First-principles data

compound, symmetry, case, theory, remark, result, experiment
alpha-Sn, Fd-3m, at 2 GPa, LDA, -, DOS within ~0.2 eV of E_F 0.045 states/eV per atom, -
B2InN2P, "I-4m2, No. 119", -, mBJ, -, electron effective mass m* 0.39 mₑ, -
wolframite-type InO4V, -, -, PET-OMAD-S (machine-learned potential), -, volume per atom 11.0 Å^3/atom, InO4V (Cmcm): volume = 13.53 Å³/atom (diffraction)
ordered Ag2Si0.5Ge0.5Se3, "Cm, No. 8", using the Ag4SiGeS6 cell parameters, PBEsol, -, wavenumber of the lowest-lying optical phonon at the Brillouin zone centre (negative if imaginary) -32.34 cm-1, -
PdNiGe, P4/nmm, "+1.5% uniaxial strain along [110], other dimensions held", r2SCAN, -, wavenumber of the lowest-lying optical phonon at the Brillouin zone centre (negative if imaginary) 93.55 cm-1, -
Bi3Eu2, "Immm, No. 71", -, r2SCAN, -, polycrystalline P-wave velocity 2.753 km/s; isotropic aggregate V_S 1.536 km/s; Debye temperature (elastic) 157.6 K, -
MoPt, "Pmma, No. 51", -, PBEsol+DMFT, -, maximum dynamically screened moment of a d shell in the paramagnetic state 0.085 μ_B; maximum short-time (τ = 0) d-shell moment 1.755 μ_B; quasi-particle mass in units of the bare band mass 1.082, -
Ti2S, P-3m1, on the lattice of Zr2S, r2SCAN, doubtful, intrinsic resistivity at 300 K 86.5 micro-ohm cm, unstrained Ti2S (Pnnm): resistivity = 300 μΩ cm (293 K)
AuSbSn2, "R-3m, No. 166", "(0001) biaxial strain, ε = +3%", PET-OMAD-S (machine-learned potential), -, wavenumber of the lowest-lying optical phonon at the Brillouin zone centre (negative if imaginary) 60.27 cm-1, -
Ni2Ta, "Cmcm, No. 63", using the TaPt2 cell parameters, MACE-MPA-0 (machine-learned potential), -, highest zone-center phonon frequency of the computed cell 170.1 cm-1, -
BiCa2Rb2Sb, "P4mm, No. 99", using the K2Ca2SbBi cell parameters, PBEsol, -, wavenumber of the lowest-lying optical phonon at the Brillouin zone centre (negative if imaginary) 49.00 cm-1; ε_∞ (isotropic average) 6.609; isotropically averaged refractive index n(λ → ∞) 2.571, -
Mo2RuTi, "I4/mmm, No. 139", -, r2SCAN, -, volume per atom 15.1 Å^3/atom, -
AgPt2Zr, "P4/mmm, No. 123", -, PBEsol, -, ρ_0λ averaged over transport directions 16.38 10⁻¹⁶ Ω m²; basal-plane ρλ 13.27 10⁻¹⁶ Ω m²; ρλ product along [001] 30.79 10⁻¹⁶ Ω m²; VRH Poisson's ratio 0.348, -
CaHg4Se4Te2Zn, "Cm, No. 8", pressurized to 4 GPa, r2SCAN, -, volume per atom 28.9 Å^3/atom, -
Al2GaMn6Si3, "Immm, No. 71", -, PBEsol, -, bulk elastic modulus 177 GPa, -
F6LaW, "Fm-3m, No. 225", -, r2SCAN, -, wavenumber of the lowest-lying optical phonon at the Brillouin zone centre (negative if imaginary) 43.42 cm-1, -
Ga2MgO4, "Cmcm, No. 63", -, HSE06, -, volume per atom 9.4 Å^3/atom, -
ordered In0.5Al0.5N, "R-3m, No. 166", pressurized to 12 GPa, r2SCAN, doubtful, lattice thermal conductivity (κ_xx + κ_yy + κ_zz)/3 at room temperature 22.11 W/mK; lattice thermal conductivity κ_L along c at room temperature 22.23 W/mK; orientation-averaged phonon thermal conductivity at room temperature for isotopically pure material 22.15 W/mK, -
AgO2Sr, "Cmmm, No. 65", -, HSE06, doubtful: it includes the strain energy of another functional's geometry, formation energy from the elements -1.37 eV per atom, -
Ba6Te2S3Se, C2, -, r2SCAN, -, wavenumber of the lowest-lying optical phonon at the Brillouin zone centre (negative if imaginary) 53.01 cm-1; ε_∞ (isotropic average) 4.814; isotropically averaged refractive index n(λ → ∞) 2.194, -
Co4IrRh5, "Cmmm, No. 65", -, PBEsol, not the ground state, average distance from Ir to its 12 nearest neighbors 2.580 Å, -
Ba2RuRhGe2, P-4m2, -, HSE06, doubtful: it relaxed to a cell whose proportions differ from the given one's by over 8%; without LO-TO splitting, highest Γ-point phonon frequency 269 cm-1, -
AgLi3O6Sn2, "P21, No. 4", -, SevenNet-0 (machine-learned potential), -, bulk elastic modulus 56 GPa, -
Al5P2As2Bi, R3m, "-1.5% biaxial strain in the (0001) plane, other dimensions held", optB88-vdW, -, "DOS within ~0.2 eV of E_F 0.089 states/eV per atom; strain energy 5.473 meV atom⁻¹; average in-plane normal stress (+ tensile, − compressive) -2.453 GPa", -
AlP, "P42/mnm, No. 136", -, r2SCAN, -, calculated minimum direct band gap 2.203 eV, "AlP (zincblende, F-43m): smallest direct gap = 3.62 eV (300 K, excitonic gap, photoluminescence)"
Au2In3, "P-3m1, No. 164", -, r2SCAN, -, phonon-induced electrical resistivity parallel to the basal plane at room temperature 14.63 micro-ohm cm; phonon contribution to the c-axis resistivity at room temperature 18.48 micro-ohm cm; electron-phonon coupling constant λ 0.784; 300 K electron mean free path 7.250 nm, -
CoNi4Pd, "P2/m, No. 10", -, PET-OMat-S (machine-learned potential), -, volume per atom 11.6 Å^3/atom, -
Al2Fe3Sn, "P-3m1, No. 164", -, LDA, -, net magnetic moment μ 0.15 μ_B/atom, -
YScSi, P4/nmm, -, HSE06, -, stiffness matrix element C33 193.8 GPa; stiffness matrix element C44 58.85 GPa; VRH Poisson's ratio 0.200; polycrystalline P-wave velocity 6.443 km/s; isotropic aggregate V_S 3.947 km/s; Debye temperature (elastic) 457.6 K, -
ordered In0.5Ga0.5P0.5As0.5, "R3m, No. 160", "(0001) biaxial strain, ε = -3%", HSE06, -, calculated E_g 0.86 eV, -
O6SrTa2, "C2/m, No. 12", +1.2% [100]/[010] shear strain, HSE06, -, calculated E_g 5.83 eV, "unstrained O6SrTa2 (orthorhombic, Pnma): band gap = 4.4 eV"
Ag5Al3, Cmmm, -, PBEsol, -, lattice parameter a 6.721 Å; b 12.45 Å; unit-cell edge length c 3.058 Å; crystallographic density D_x 8.049 g/cc; average nearest-neighbour interatomic distance 2.712 Å, -